Calculated properties

compound, space group, system, method, remark, result, lab value
Cu2HgZrSe2Te2, Fmm2, +1% biaxial strain in the (100) plane, hybrid DFT (HSE06), -, theoretical band gap 0.98 eV, -
BaMgSe4Zr, P4/nbm, +2.4% (001) biaxial strain, DFT (PBEsol), without LO-TO splitting, highest Γ-point phonon frequency 333 cm-1, -
In3Pd2, P-3m1, "+2% [11-20] uniaxial strain, lateral dimensions fixed", HISS, -, lowest q = 0 optical phonon frequency ν_opt (minus sign if imaginary) 86.16 cm-1, -
Cs2RbTlCl4, I4/mmm, -, DFT (r2SCAN), -, hole conductivity effective mass (directional harmonic mean) 0.879 m0; maximum zone-centre phonon frequency ω_max of the modelled cell 138.5 cm-1, -
La2TeSeCl2, Pmm2, -, r²SCAN+D3(BJ), -, crystallographic density Dx 4.405 g/cc; avg. NN distance rNN 2.906 Å; Se–neighbour distance averaged over the 4 closest atoms 3.081 Å; Te–neighbour distance averaged over the 4 closest atoms 3.133 Å, -
KCuO, I4/mmm, -, hybrid DFT (HSE06), -, lowest q = 0 optical phonon frequency ν_opt (minus sign if imaginary) 63.24 cm-1, -
MgLaCuP2, P3m1, -, PET-OMAD-S (machine-learned potential), -, elastic tensor component C44 35.05 GPa; Poisson's ratio from the Hill-averaged bulk and shear moduli 0.303; polycrystalline longitudinal sound velocity 5.078 km/s; transverse acoustic velocity vT in polycrystalline form 2.699 km/s; θD^el 331.2 K, -
InAlO3, P21/m, -, DFT-LDA, without LO-TO splitting, highest Γ-point phonon frequency 796 cm-1, -
1T-WS2, P-3m1, -, r²SCAN+D3(BJ), -, density of electronic states g(E) within roughly 0.4 eV on either side of the Fermi level 0.395 states/eV per atom; maximum zone-centre phonon frequency ω_max of the modelled cell 391.0 cm-1, -
Ca2MnO6Te, Fm-3m, -, hybrid DFT (HSE06), not the ground state, max. atomic spin moment ms 4.324 Bohr magnetons, -
AlHfNb2, P4/mmm, with the lattice vectors of TaNb2Al, MS0, -, density of electronic states g(E) within roughly 0.2 eV on either side of the Fermi level 0.893 states/eV per atom; ⟨vF⟩ 3.276 10⁵ m/s, -
GeSb, Fm-3m, -, LAK, doubtful, ⟨vF⟩ 14.43 10⁵ m/s, -
Al3As2InSb2, R3m, -, hybrid DFT (HSE06), -, volume 27.4 A^3/atom, -
NiRh2V, P4/mmm, -, DFT (PBEsol), -, compression modulus 270 GPa, -
InAs, Cmc21, -, GFN1-xTB (tight binding), -, volume 28.1 A^3/atom, InAs (F-43m): volume = 27.79 Å³/atom (diffraction)
Cu3O5Sr2, Cmmm, -, BEEF-vdW, -, volume 13.9 A^3/atom, -